[DFT-PBEsol] hcp Sr (P63/mmc): cell volume per atom = 52.4 Å^3/atom [observed: Sr (Fm-3m): volume = 56.32 Å³/atom (diffraction)]
[MACE-MPA-0 (machine-learned potential)] gamma-vanadium dihydride (Fm3̄m): cell volume per atom = 6.2 Å^3/atom [observed: volume = 6.49 Å³/atom (diffraction)]
[DFT-PBEsol] CrTiCN (Cm), +3.6% biaxial strain in the (001) plane: cell volume per atom = 9.4 Å^3/atom
[DFT-PBE] cubic BaTiO3 (Pm-3m): cell volume per atom = 13.0 Å^3/atom [observed: volume = 13.14 Å³/atom (298 K, diffraction)]